DFT results

crystal & space group & system & theory & remark & result & experiment \\
\hline
HfGeO$_4$ & Cmmm & (100)-oriented surface, film 6.6 angstroms in thickness & optB86b-vdW & - & EA 6.70 eV & - \\
TiAl2 & I41/amd & (001) surface, 12.0 Å film & DFT (PBE) & - & E$_{surf}$ 1.59 J m⁻² & - \\
NiAl$_3$ & C2/m & (010)-oriented surface, film 6.9 angstroms in thickness & DFT (PBEsol) & - & work function φ 4.24 eV & - \\
TaTiB$_2$ & R$\bar{3}$m & (10$\bar{1}$0)-oriented surface, film 3.7 angstroms in thickness & SevenNet-l3i5 (machine-learned potential) & - & E$_{surf}$ 2.34 J m⁻² & - \\
YLuV$_2$O$_8$ & I$\bar{4}$ & - & DFT (PBE) & - & computed E$_{gap}$ 2.59 eV & - \\
Hf$_2$Ni$_8$As$_3$P & Amm2 & - & PET-OMat-S (machine-learned potential) & - & polycrystalline shear wave velocity 2.581 km s⁻¹; Debye temperature (elastic) 366.7 K & - \\
PbHgSeTe & P6$_3$mc & nanosheet, 2-layer & PBE+D3 & doubtful & ionisation energy 5.53 eV & - \\
Zn$_2$TeS & P$\bar{4}$m2 & - & r2SCAN meta-GGA & - & mean electronic dielectric constant ε$_∞$ 6.724 & - \\
rosiaite (PbSb$_2$O$_6$) & - & (11$\bar{2}$0)-oriented surface, film 5.4 angstroms in thickness & DFT (PBE) & - & E$_{surf}$ 0.74 J m⁻² & - \\
D019 MoCo3 & P63/mmc & (10-10) surface, 8.8 Å film & DFT (PBE) & - & net spin moment 0.41 Bohr magnetons per atom & - \\
diamond cubic Si & Fd$\bar{3}$m & - & r2SCAN meta-GGA & - & cell volume per atom 20.2 Å³ per atom & volume 20.02 Å³/atom (diffraction) \\
GaAlPSb & P3m1 & (11$\bar{2}$0)-oriented surface, film 8.2 angstroms in thickness & HSE06 hybrid DFT & - & ionisation energy 5.44 eV & - \\
Zr$_2$Ti$_3$N$_5$ & C2/m & neutral Zr vacancy, supercell size: 30 atoms, reference: pure elements & revTPSS & doubtful: it includes the strain energy of another functional's geometry & E$_{form}$ 3.37 eV & - \\
rhombohedral GeTe & - & Bi-for-Te substitution, 1 out of 16 & DFT (PBEsol) & doubtful & computed largest energy gap near the Fermi level 0.535 eV; computed HOMO-LUMO energy gap ΔE$_{HL}$ 0.000 eV & undoped GeTe (R3m): optical gap 0.5 eV \\
ZrTi$_4$N$_5$ & Immm & (001)-oriented surface, film 7.6 angstroms in thickness & optB88-vdW & - & work function φ 2.93 eV & - \\
GaS & R$\bar{3}$m & - & PBE+D4 & - & electron band mass 0.19 m_0 & - \\